Calculated properties

- orthorhombic SnGeC (space group F222): HSE06 near-Fermi-level density of states (DOS, window half-width ≈ 0.4 eV) 0.275 states/eV per atom
- MgTiIrTl (space group F-43m): PBEsol lowest optical phonon frequency at Γ (imaginary shown as negative) 127.0 1/cm, optical anisotropy Δn (n_e − n_o) 0.000
- tetragonal LaAsO4 (space group I4_1/amd), on the lattice of LaVO4: PBEsol0 calculated minimum vertical band gap 6.723 eV
- tetragonal Au2Be (space group I4/mmm): PET-OMat-S (machine-learned potential) volume 14.6 Å³ per atom
- tetragonal Cd2SiO4 (space group I-42d), on the lattice of Zn2SiO4: PBEsol lowest optical phonon frequency at Γ (imaginary shown as negative) 35.13 1/cm
- orthorhombic V2Mg3O8 (space group Cmce), -0.5% biaxial strain in the (001) plane: PET-MAD-S 1.6+D3(BJ) (machine-learned potential) E_strain 0.409 meV atom⁻¹, ⟨σ_∥⟩ (tension positive) -1.193 GPa
- tetragonal Cs2SbOF5 (space group I4mm): r2SCAN+D3(BJ)-ATM (remark: without LO-TO splitting) top zone-centre optical mode 796 1/cm
- Na2CO3 (space group P63/mcm): HSE06 D_calc 2.673 g/cm3, mean distance to the closest neighbouring atom 1.668 angstrom, cell length a 5.021 angstrom, c 6.033 angstrom, average nearest-neighbor distance at the 6-coordinate Na site 2.421 angstrom [experimental value: Na2CO3 (C2/m): density 2.539 g/cm³]
- orthorhombic Al5Ag3 (space group Pmm2): HSE06 calculated energy gap 0.00 eV
- rhombohedral B4PAs2Sb (space group R3m), +1% biaxial strain in the (11-20) plane: r2SCANh volume 14.4 Å³ per atom
- orthorhombic InCu2 (space group Cmcm): PBEsol+D3 (remark: doubtful: it includes the strain energy of another functional's geometry) enthalpy of formation -0.01 eV/atom [experimental value: InCu2 (η, P63/mmc): formation enthalpy -24 kJ/mol]
- orthorhombic Sn2Al2Se3S (space group Fmm2), -3% uniaxial strain along [010]: PBEsol near-Fermi-level density of states (DOS, window half-width ≈ 0.2 eV) 0.240 states/eV per atom, E_strain 2.206 meV atom⁻¹, σ_uniaxial (tensile > 0) -1.131 GPa
- monoclinic As2Te3, -4.5% uniaxial strain along [001], other dimensions held: r2SCAN+D3(BJ) (remark: without LO-TO splitting) top zone-centre optical mode 204 1/cm [experimental value: unstrained As2Te3 (alpha, monoclinic, C2/m): highest zone-centre phonon 200 cm⁻¹ (powder, 300 K, Raman spectroscopy)]
- monoclinic PtRh2Cr (space group C2/m): GAM (remark: doubtful) magnetic moment per atom 0.44 μB per atom
- tetragonal CdPt3 (space group P4/mmm), on the lattice of Pt3Au: r²SCAN electron-phonon resistivity at 300 K 13.3 uOhm cm
- LiBiCl6 (space group P312): r²SCAN volume 25.3 Å³ per atom